ferric vanadate (FeVO₄) in Imma; r²SCAN+U shifted to the HSE06 gap; refractive index extrapolated to infinite wavelength: 2.48; high-frequency dielectric constant: 6.15; 589 nm refractive index: 2.65; double refraction at long wavelengths: 0.344; birefringence at 589 nm: 0.446; Vd: 10
CrNiP in Pnma; r²SCAN; logarithmic volume derivative of the magnetic moment: 0.66; bulk modulus: 170 GPa
VCr2C in Cmcm; r²SCAN; volume: 10 Å³/atom
Fe₉Sc₂Y in R3̄m; r²SCAN; ΔEf: -0.1 eV/atom
AsCsK₂S₄ in I4̄2m; r²SCAN+rVV10 shifted to the HSE06 gap; ordinary refractive index at 589 nm: 1.94; refractive index for 589 nm light polarised parallel to the c-axis: 1.92
GaPd₃Sc₄ in R3̄m; r²SCAN; ΔEf: -0.9 eV/atom
Al₇CaZn₅ in Imm2; r²SCAN; Ca 3d partial density of states at the Fermi level per eV per Ca atom: 0.33; Zn 3d partial density of states at the Fermi level per eV per Zn atom: 0.017; Al 3p partial density of states at the Fermi level per eV per Al atom: 0.28
Li2CdSiO4 in Pmn21; r²SCAN; electric field gradient Vzz at Si: -0.34 ×10²¹ V/m²; electric field gradient asymmetry η at the silicon nucleus: 0.91
CdCl₂OPb in P2₁/c; r²SCAN; r²SCAN energy gap without spin-orbit interaction: 3.78 eV
As₄FeLa₂Ni₃ in P4̄m2; r²SCAN; La 5d partial density of states at the Fermi level per eV per La atom: 0.48; La 4f partial density of states at the Fermi level per eV per La atom: 0.11; Fe 3d partial density of states at the Fermi level per eV per Fe atom: 1.58; Ni 3d partial density of states at the Fermi level per eV per Ni atom: 0.41; As 4s partial density of states at the Fermi level per eV per As atom: 0.034; As 4p partial density of states at the Fermi level per eV per As atom: 0.22
LaGa5 in I4/mmm; r²SCAN; ratio of absorption cross-section to particle volume for a small sphere suspended in water at wavelengths of 400 to 700 nm: 11 μm²/μm³; ratio of absorption cross-section to particle volume for a small sphere suspended in water at wavelengths of 700 to 1350 nm: 3.2 μm²/μm³
EuPd3S4 in Pm-3n; r²SCAN; net spin moment: 0.8 μB per atom; vs observed: EuPd3S4 (Pm-3): saturation moment per atom = 0.4625 μB (in a saturating field, magnetisation below 3 K)